First-principles data

| Crystal | Symmetry | Case | Theory | Remark | Result | experiment |
|---|---|---|---|---|---|---|
| GeSe | - | two-dimensional crystal, ε$_{xx}$ = +3%, other strain components zero, x ∥ shortest lattice vector | PBEsol | - | valence band maximum below the vacuum level 4.61 eV | - |
| VS2 | - | sheet, +2.4% biaxial strain in its plane | r2SCAN | doubtful | electronic DOS in a window of about ±0.2 eV centered on the Fermi energy 0.314 states/eV per atom; largest atomic spin magnetic moment 1.032 μB | - |
| NaAgClBr | R3m, #160 | - | RPBE | - | CBM effective mass 0.33 m₀ | - |
| vacancy-ordered double perovskite Rb$_2$SnCl$_6$ | Fm$\bar{3}$m, #225 | - | SevenNet-0 (machine-learned potential) | - | G$_{VRH}$ 1.36 GPa; polycrystalline Young's modulus (Hill) 3.83 GPa; second-order elastic constant C$_{11}$ 10.69 GPa; second-order elastic constant C$_{12}$ 5.38 GPa; second-order elastic constant C$_{44}$ 0.84 GPa; polycrystalline Poisson's ratio ν (Hill average) 0.411 | - |
| In$_2$AsSb | P$\bar{4}$m2, #115 | under 4.5 GPa | SevenNet-l3i5 (machine-learned potential) | - | lowest zone-centre optic mode frequency (negative when imaginary) 17.84 1/cm | - |
| CdSnO2 | P4/nmm | - | r²SCAN+rVV10 | - | calculated band gap E$_g$ 1.01 eV | - |
| Ta$_3$VS$_7$Se | P3m1, #156 | - | PBE+D3(BJ) | - | largest atomic spin magnetic moment 0.612 μB | - |
| YScN$_2$ | P4/mmm, #123 | - | PBE | doubtful: the gap is so narrow that the bands may be crossed or inverted | calculated smallest direct gap 0.020 eV | - |
| Li3N | P6/mmm | +1% biaxial strain in the (0001) plane | GW (G₀W₀@PBE) | - | calculated band gap E$_g$ 1.72 eV | unstrained Li3N (hexagonal alpha-Li3N, P6/mmm): band gap 2.18 eV (single crystal, optical measurement) |
| Ge$_3$C | P2/m, #10 | - | r2SCAN | - | electronic DOS in a window of about ±0.2 eV centered on the Fermi energy 0.131 states/eV per atom | - |
| MoO$_2$ | P4$_2$/mnm, #136 | lattice fixed to that of PbO$_2$ | r2SCAN | - | mean nearest-neighbor separation 2.171 Å; average Mo-site bond length (6 nearest neighbors) 2.177 Å | - |
| Co$_5$Cu$_3$ | P$\bar{6}$m2, #187 | +1.2% equibiaxial strain in (0001) | PBE | - | electronic DOS in a window of about ±0.2 eV centered on the Fermi energy 0.821 states/eV per atom; near-E$_F$ spin polarization -59.83 %; largest atomic spin magnetic moment 1.752 μB; strain energy per atom 3.234 meV per atom; average in-plane normal stress (+ tensile, − compressive) 4.165 GPa | - |